r2SCAN run on GeAs2Te4 [R-3m] finished: volume = 29 Å³/atom
PBE+D3 run on LiTa2Se4 [P-3m1] finished: volume = 19 Å³/atom
r2SCAN run on NbP3O10 [P1] finished: volume = 14 Å³/atom
r2SCAN run on Mg2Pt4Si [I4/mmm] finished: volume = 16 Å³/atom
r2SCAN run on YAl2Si2 [P-3m1] finished: volume = 20 Å³/atom [experimental value: volume = 20.06 Å³/atom (diffraction)]
r²SCAN+rVV10 run on Ra2Bi [I4/mmm] finished: volume = 49 Å³/atom
r2SCAN run on RbHClF [Pmn21] finished: volume = 23 Å³/atom
r2SCAN run on CsRb2LuF6 [P2_1/c] finished: volume = 22 Å³/atom
r2SCAN run on LiYSe2 [Cm] finished: volume = 24 Å³/atom
r²SCAN+rVV10 run on HfZrCl2 [R3m] finished: volume = 22 Å³/atom
r²SCAN+rVV10 run on RbSO2F [P2_1/m] finished: volume = 18 Å³/atom [experimental value: volume = 19.16 Å³/atom (diffraction)]
r2SCAN run on HfS [P6_3/mmc] finished: volume = 17 Å³/atom
r2SCAN run on Zn4AlPS4 [Imm2] finished: volume = 20 Å³/atom
r2SCAN run on ScSbO4 [P2/c] finished: volume = 12 Å³/atom
LDA run on BaCuTe2 [P4/nmm] finished: volume = 27 Å³/atom
r2SCAN run on LiAcH3 [Pm-3m] finished: volume = 12 Å³/atom
optB86b-vdW run on BiInS2Cl2 [P2_1/m] finished: volume = 25 Å³/atom
r2SCAN run on wolframite-type MgWO4 [P2/c] finished: volume = 11 Å³/atom [experimental value: volume = 10.98 Å³/atom (diffraction)]
r²SCAN+rVV10 run on Rb3PbF7 [Cm] finished: volume = 19 Å³/atom
r²SCAN+rVV10 run on NaAgTiF6 [P312] finished: volume = 13 Å³/atom
r²SCAN+D4 run on AuOBr [P21/c] finished: volume = 21 Å³/atom
r²SCAN+rVV10 run on rock salt ZrB finished: volume = 15 Å³/atom
r²SCAN+rVV10 run on ZrTiSe4 [P2/c] finished: volume = 25 Å³/atom [experimental value: ZrTiSe4 (P2/m): volume = 23.13 Å³/atom (diffraction)]
r²SCAN+rVV10 run on SrMg5As4 [P2/m] finished: volume = 24 Å³/atom